First-principles data

We ran DFT-HSE06 on orthorhombic CaTiO3 in Pnma, #62 and found that its calculated band gap Eg is 3.95 eV. In experiments on CaTiO3 (Pnma), the band gap is 3.2 eV (powder, 295 K, UV-vis absorption). We ran HSE06+D3(BJ) on monoclinic C8H6N2S6 in P2_1/c, #14 (under 1.5 GPa pressure) and found that its calculated band gap Eg is 0.92 eV. We ran MS-B86bl on Nb3S2Te4 in P3m1 (at 4.5 GPa) and found that its calculated band gap Eg is 0.00 eV. We ran PBEsol+DMFT on BaSrTaNbO6 in F-43m and found that its calculated band gap Eg is 0.00 eV. We ran HSE06+D3(BJ) on monoclinic C3H6NSb in C2/c, #15 and found that its calculated band gap Eg is 4.50 eV. When rhombohedral As4 Te3 in R-3m, #166 (-1.2% biaxial strain parallel to (0001)) is calculated with r²SCAN+D3(BJ), the calculated band gap Eg is 0.00 eV. When orthorhombic Co1 Fe1 Mn2 in Imm2, #44 is calculated with PBEsol+DMFT, the calculated band gap Eg is 0.00 eV. When Fr2CuCl5 in P4/mmm is calculated with N12-SX, the calculated band gap Eg is 0.00 eV. When orthorhombic N1 Si1 Zr3 in Cmcm, #63 is calculated with DFT-PBEsol, the calculated band gap Eg is 0.00 eV. We ran DFT-PBEsol on tetragonal Al4 Fe1 Mn3 in P4/mmm, #123 (uniaxial strain ∥ [001]: -3%) and found that its calculated band gap Eg is 0.00 eV. When C20H16Br2 in P-1 (at 3 GPa) is calculated with HSE06+D3, the calculated band gap Eg is 3.92 eV. We ran DFT-HSE06 on Ga2TeS in P4/mmm and found that its calculated band gap Eg is 0.00 eV.